Computed values

| Formula | Space group | System | Theory | Result | measured |
|---|---|---|---|---|---|
| beta-H$_2$NiO$_2$ | - | +0.75% (0001) biaxial strain | rev-vdW-DF2 | lattice parameter along the a axis 3.166 angstrom; unit-cell parameter c 4.417 angstrom; mass per unit volume 4.014 g/cm^3; mean distance to the closest neighbouring atom 1.200 angstrom; min. Ni–1NN distance 2.078 angstrom; longest Ni–X distance (X = first-shell neighbor) 2.078 angstrom | unstrained H2NiO2 (brucite type, P-3m1): a = 3.117 Å; unstrained H2NiO2 (β, P-3m1): density = 3850 kg/m³ |
| ErTaO$_2$S$_2$ | No. 166 | - | PBEsol | lattice parameter along the a axis 4.410 angstrom; unit-cell parameter c 16.05 angstrom; mass per unit volume 8.187 g/cm^3; mean distance to the closest neighbouring atom 2.263 angstrom | - |
| YCI | - | sheet | PBE | lattice parameter along the a axis 3.912 angstrom; cell length b 7.331 angstrom; mean distance to the closest neighbouring atom 2.259 angstrom; separation of the outermost nuclei along the surface normal 6.949 angstrom; min. C–1NN distance 1.326 angstrom; longest C–X distance (X = first-shell neighbor) 1.326 angstrom | - |
| Zn2GeSiN4 | Pc | +0.75% biaxial strain in the (001) plane | PBEsol | lattice parameter along the a axis 5.148 angstrom; cell length b 5.382 angstrom; unit-cell parameter c 8.120 angstrom; mass per unit volume 5.478 g/cm^3; mean distance to the closest neighbouring atom 1.836 angstrom; min. Ge–1NN distance 1.852 angstrom | - |
| In$_5$AlAs$_6$ | No. 156 | -0.75% (0001) biaxial strain | LDA | lattice parameter along the a axis 4.192 angstrom; unit-cell parameter c 20.79 angstrom; mass per unit volume 5.514 g/cm^3; mean distance to the closest neighbouring atom 2.559 angstrom; min. In–1NN distance 2.588 angstrom; longest In–X distance (X = first-shell neighbor) 2.623 angstrom | - |
| Fe2CoNi | P4/mmm | -1% biaxial strain in the (001) plane | PBEsol | lattice parameter along the a axis 2.841 angstrom; unit-cell parameter c 5.418 angstrom; mass per unit volume 8.708 g/cm^3; mean distance to the closest neighbouring atom 2.420 angstrom; min. Co–1NN distance 2.418 angstrom; longest Co–X distance (X = first-shell neighbor) 2.841 angstrom | - |
| strontium magnesium tungstate | No. 87 | - | PBE | lattice parameter along the a axis 5.627 angstrom; unit-cell parameter c 8.052 angstrom; mass per unit volume 6.245 g/cm^3; mean distance to the closest neighbouring atom 2.092 angstrom; min. W–1NN distance 1.939 angstrom; longest W–X distance (X = first-shell neighbor) 1.942 angstrom | a = 5.588, c = 7.949 Å (295 K, X-ray diffraction) |
| MgCd2ZnS4 | P3m1 | -1.2% uniaxial strain along [11-20] | PBEsol | lattice parameter along the a axis 4.004 angstrom; unit-cell parameter c 13.20 angstrom; mass per unit volume 4.048 g/cm^3; mean distance to the closest neighbouring atom 2.417 angstrom; min. Mg–1NN distance 2.437 angstrom; longest Mg–X distance (X = first-shell neighbor) 2.441 angstrom | - |